When Cu2CdSiSe4 (Pmn21) (+2% uniaxial strain along [010]) is calculated with DFT (PBEsol), the volume is 22.1 A^3/atom. We ran OFR2 on Al₃Nb (P4/mmm, no. 123) and found that its mean density of states in a window of roughly ±0.2 eV centred on EF is 0.430 states/eV per atom and its mean Fermi speed is 5.865 10⁵ m/s. When ScLu3Zr2 (P-62m) is calculated with SevenNet-l3i5 (machine-learned potential), the Hill shear modulus is 18.63 GPa, the modulus of elasticity (Hill average) is 50.99 GPa, the elastic stiffness constant C11 is 84.72 GPa, the elastic stiffness constant C12 is 51.27 GPa, the elastic stiffness constant C13 is 53.50 GPa and the elastic stiffness constant C33 is 100.0 GPa. We ran DFT (PBEsol) on ordered LuCl₁.₅I₁.₅ (P6̄, no. 174) and found that its calculated band gap is 1.99 eV. We ran PET-OMAD-S (machine-learned potential) on Al₂CaP₂ (R3̄m, no. 166) and found that its bulk modulus is 68 GPa. When SnZnCu₂SeTe₃ (Cm, no. 8) is calculated with DFT (PBEsol), the volume is 26.6 A^3/atom. We ran DFT (PBEsol) on BaCuGaSi2 (I-4m2) and found that its mean density of states in a window of roughly ±0.2 eV centred on EF is 0.212 states/eV per atom, its Hill shear modulus is 45.38 GPa, its modulus of elasticity (Hill average) is 113.7 GPa, its elastic stiffness constant C11 is 127.0 GPa, its elastic stiffness constant C12 is 47.39 GPa and its elastic stiffness constant C13 is 51.77 GPa. When PdTiZr (P4/nmm, no. 129) ((001) biaxial strain, ε = -1.6%) is calculated with DFT (PBEsol), the mean density of states in a window of roughly ±0.2 eV centred on EF is 0.945 states/eV per atom, the total energy per atom referenced to zero strain is 2.701 meV/atom and the average of the two in-plane principal stresses (tension taken as positive) is -0.671 GPa. We ran r²SCAN+SOC on TiW₄C₅ (P6̄m2, no. 187) and found that its net spin moment is 0.06 μB/atom. When Ru₂CaGeP (I4mm, no. 107) is calculated with HSE06 hybrid DFT, the mean density of states in a window of roughly ±0.2 eV centred on EF is 0.359 states/eV per atom, the Hill shear modulus is 81.24 GPa, the modulus of elasticity (Hill average) is 199.5 GPa, the elastic stiffness constant C11 is 279.9 GPa, the elastic stiffness constant C12 is 85.06 GPa and the elastic stiffness constant C13 is 64.53 GPa. When Al₂GaZn₂ (P2/m, no. 10) (in the unit cell of Mg₂GaAl₂) is calculated with r²SCAN+rVV10, the mean density of states in a window of roughly ±0.2 eV centred on EF is 0.378 states/eV per atom. When Pt₃TeS₂Se₃ (P3m1, no. 156) is calculated with rVV10, the volume is 21.6 A^3/atom. We ran DFT (PBEsol) on tetragonal NbKO₃ (ε_[001] = -1.5%, uniaxial) (remark: without LO-TO splitting) and found that its highest-frequency Γ mode without LO–TO splitting is 563 cm⁻¹. In the lab, unstrained NbKO3 (orthorhombic perovskite, Amm2) shows a highest zone-centre phonon of 600 cm⁻¹ (ceramic, 300 K, Raman). When Au₃Pt (C2/m, no. 12) is calculated with SevenNet-l3i5 (machine-learned potential), the volume is 17.4 A^3/atom. We ran HSE06 hybrid DFT on VZrSe₂Te₂ (P3m1, no. 156) (remark: doubtful: it includes the strain energy of another functional's geometry) and found that its enthalpy of formation is -0.99 eV per atom. When SnCuMg₂ (P4/mmm, no. 123) is calculated with DFT (PBEsol), the polarization-averaged intraband plasma energy is 8.770 eV, the in-plane Drude plasma frequency is 9.016 eV, the unscreened plasma frequency along c is 8.255 eV, the ⟨ρλ⟩ (orientational average) is 8.420 10⁻¹⁶ Ω m², the resistivity–mean free path product in the basal plane is 8.106 10⁻¹⁶ Ω m² and the c-axis resistivity scaling figure of merit (ρ0λ) is 9.126 10⁻¹⁶ Ω m². We ran DFT-LDA on GaInPSb (R3m, no. 160) and found that its calculated band gap is 0.00 eV. When LaSe2 (Immm) (+1.5% biaxial strain in the (010) plane) is calculated with r2SCAN meta-GGA, the volume is 30.4 A^3/atom. We ran PET-OMat-S (machine-learned potential) on WZn₃N₄ (I4̄2m, no. 121) ((100) biaxial strain, ε = -3%) and found that its volume is 12.2 A^3/atom. We ran r²SCAN+D3(BJ) on SnY₂CaO₆ (R3, no. 146) and found that its minimum optical phonon frequency ω_min at the Γ point (imaginary modes negative) is 153.1 cm⁻¹, its orientationally averaged electronic relative permittivity εr,∞ is 3.760, its directionally averaged long-wavelength refractive index is 1.939 and its Δn (ne − no) is -0.052. We ran PET-OMAD-S (machine-learned potential) on ZnCuPt₂ (I4/mmm, no. 139) (remark: without LO-TO splitting) and found that its highest-frequency Γ mode without LO–TO splitting is 219 cm⁻¹. We ran r2SCAN meta-GGA on TlPS2Se2 (P1) and found that its total (electronic + ionic) dielectric constant is 13.5. When CsRbZnS (F-43m) is calculated with PET-OMat-S (machine-learned potential), the enthalpy of formation is -0.48 eV per atom. When Cs₃SO₄F (P4̄3m, no. 215) is calculated with MS2 (remark: doubtful), the hole effective mass (harmonic mean over directions) is 3.081 m_e.